Simulation summary

ordered Si0.5Ge0.5 (P-6m2, hexagonal) by WC (remark: doubtful: the gap is so narrow that the bands may be crossed or inverted) => computed direct gap Eg,dir 0.216 eV
ordered HfS1.5Se0.5 (P3m1, trigonal) by B3LYP => computed direct gap Eg,dir 2.585 eV
cubic caesium lead fluoride, +0.5% uniaxial strain along [111] by HSE06@PBE => computed direct gap Eg,dir 3.309 eV
AgAlSSe (R3m, rhombohedral), -1.5% biaxial strain in the (0001) plane by HSEsol => computed direct gap Eg,dir 0.524 eV
KFeSe2 (C2/c, monoclinic), -1% biaxial strain in the (001) plane by DFT-PBEsol => computed direct gap Eg,dir 0.495 eV
InBCO, sheet by GLLB-SC => computed direct gap Eg,dir 1.887 eV
Hf3SnO8 (Amm2, orthorhombic) by DFT-PBEsol => computed direct gap Eg,dir 2.788 eV
ordered AlSb0.75As0.25 (Amm2, orthorhombic), -0.8% biaxial strain in the (001) plane by PBE+D3 => computed direct gap Eg,dir 0.465 eV
tetragonal BiOCl (P4/nmm), +2% uniaxial strain along [001], other dimensions held by HSE06@PBE => computed direct gap Eg,dir 4.113 eV; vs observed: unstrained BiOCl (P4/nmm): smallest direct gap 3.5 eV (298 K, optical absorption)
KNaSe (F-43m) by SCAN => computed direct gap Eg,dir 2.576 eV
ZrO2 (C2/m) by DFT-PBEsol => computed direct gap Eg,dir 4.646 eV; vs observed: ZrO2 (monoclinic, P21/c): smallest direct gap 5.3 eV (electron energy loss spectroscopy)
Sc3GaO6 (R3, rhombohedral) by DFT-PBEsol => computed direct gap Eg,dir 4.282 eV